Simulation summary

CrFe₂Ti in P4/mmm by r2SCAN (remark: doubtful) → cell volume per atom 12.8 Å³ per atom
InHfTaC in P3̄m1 by MACE-MPA-0 (machine-learned potential) → cell volume per atom 16.8 Å³ per atom
CsRbGeCl4 in I4mm, +2% uniaxial strain along [110] by TPSSh → cell volume per atom 33.6 Å³ per atom
Zn₂NiSi in I4/mmm by MACE-MPA-0 (machine-learned potential) → cell volume per atom 13.0 Å³ per atom
B1 MgO, uniaxially strained by +2.25% along [111] by rSCAN → cell volume per atom 9.4 Å³ per atom; vs expt.: unstrained MgO (Fm-3m): volume = 9.34 Å³/atom (diffraction)
W₂Pd₂TiHf in Imm2, uniaxially strained by +0.75% along [010] by PBEsol → cell volume per atom 16.8 Å³ per atom
Mo₂BaK₂O₈ in R3̄m by PBEsol → cell volume per atom 16.9 Å³ per atom
InAg₂Mg in Fm3̄m by PET-MAD-S 1.6 (machine-learned potential) → cell volume per atom 18.8 Å³ per atom